First-principles data

SrLuAgS₃ (space group Cmcm) | PET-OMAD-S (machine-learned potential) | volume 21.6 Å^3/atom
BaZrAs₂O₈ (space group P-3) | SevenNet-0 (machine-learned potential) | volume 16.7 Å^3/atom
AlN (space group P4₂/mnm) | HSE06 hybrid DFT | volume 10.8 Å^3/atom; vs experiment: AlN (P63mc): volume 10.43 Å³/atom (diffraction)
Sr₂AuSb (space group Fm-3m) | DFT (PBEsol) | volume 29.3 Å^3/atom
IrPt4 (space group I4/m) | OFR2 | volume 14.9 Å^3/atom
Sr₄PtAu (space group P-1) | HSE06 hybrid DFT | volume 41.6 Å^3/atom
Cs₃Rb₃Cl₂Br₄ (space group C2) | DFT (PBEsol) | volume 41.4 Å^3/atom
CoPt₂Ni (space group P2/m), biaxially strained by -1.2% in the (001) plane | EAM (force field) | volume 12.6 Å^3/atom